First-principles data

At the r2SCAN level, PdSbAs2 (C2/m) shows a per-atom electron population of the occupied As(4s) states of 1.7, a centre of gravity of the occupied As 4s states with respect to the Fermi energy of -10.99 eV, a per-atom electron population of the occupied As(4p) states of 3.3 and a centre of gravity of the occupied As 4p states with respect to the Fermi energy of -3.72 eV.

According to r2SCAN, Rb₂GeW₃O₁₂ (C2) has an electron DOS mass mde of 7.7 mₑ, a conduction-band effective DOS at 300 K of 5.4e+20 per cm³, an energy difference between the first and second conduction bands of 0.52 eV, a hole eff. mass of 2.6 mₑ, a valence band DOS mass of 3.2 mₑ and a valence-band effective DOS at 300 K of 1.5e+20 per cm³.

At the r²SCAN+rVV10 level, KPCl₆ (F4̄3m) shows a mean atomic volume of 26.4 Å3/atom.

According to r2SCAN, ThRu₂Ge₂ (I4/mmm) has a density of states at the Fermi level of 0.45 per eV per atom.

At the r2SCAN level, CaLa₄Mg₅ (P4/mmm) shows a mean atomic volume of 31.6 Å3/atom.

According to r²SCAN+rVV10, YIrBi (F4̄3m) has a reflectance at 450 nm of 47 %, a reflectance at 550 nm of 36 %, a reflectance at 633 nm of 38 % and a reflectance at 650 nm of 36 %.

At the r2SCAN level, AgRhTeO6 (P-31c) shows a compression modulus of 93 GPa.

According to r2SCAN, Y11Pd4Zn9 (Cmmm) has a calculated band gap of 0.00 eV.

According to r²SCAN+rVV10, Sr₃CaSb₂ (Immm) has an ε″ (interband, 3 eV) of 17 and an ε″ (interband, 5 eV) of 5.4.

According to r2SCAN, Y₄GeSiS₂ (I4̄m2) has a plasma frequency of 1.99 eV, a √⟨v_F²⟩ of 5.01 ×10⁵ m/s, a resistivity–mean free path product (ρλ) of 65.1 ×10⁻¹⁶ Ω m², a min. plasma freq. of 1.97 eV, a largest principal value of ωp of 2.03 eV and a ρλ product along the best axis of 61.9 ×10⁻¹⁶ Ω m².

According to r2SCAN, Sr8Mg (I4/mmm) has a real part of the dielectric function at 633 nm of -8.7 and an absorptive part ε2 of the complex permittivity for 633 nm light of 6.3.

At the r²SCAN+U level, PbMnO(BO3) (Pnma) shows a mean atomic volume of 12.5 Å3/atom. Experiment gives it a volume of 12.30 Å³/atom (299 K, diffraction).

According to r2SCAN, Ba₂VSe₃F₂ (Pnma) has a V quadrupolar coupling magnitude of 2.32 MHz, a highest NQR transition frequency for V of 0.468 MHz, a fluorine electric field gradient (Vzz) of 0.42 ×10²¹ V/m² and an asymmetry parameter of the electric field gradient at F of 0.85.

At the HSE06 level, LiFeInF₆ (P4₂nm) shows a max abs(m) in Fe atomic spheres of 3.48 μB.

According to r2SCAN, SrScCu₁₀ (Pmmm) has a σ_abs/V for a small spherical nanoparticle in water at λ = 400–700 nm of 25 μm²/μm³ and a σ_abs/V for a small spherical nanoparticle in water at λ = 700–1350 nm of 3.9 μm²/μm³.

According to r2SCAN, SrAgIn₄ (Cmcm) has a G of 21.7 GPa, a Young modulus of 56.5 GPa, a Poisson's coefficient ν of 0.30, a ρ of 7.00 g cm⁻³, a bulk modulus B of 47.3 GPa and a Ranganathan–Ostoja-Starzewski anisotropy index of 0.63.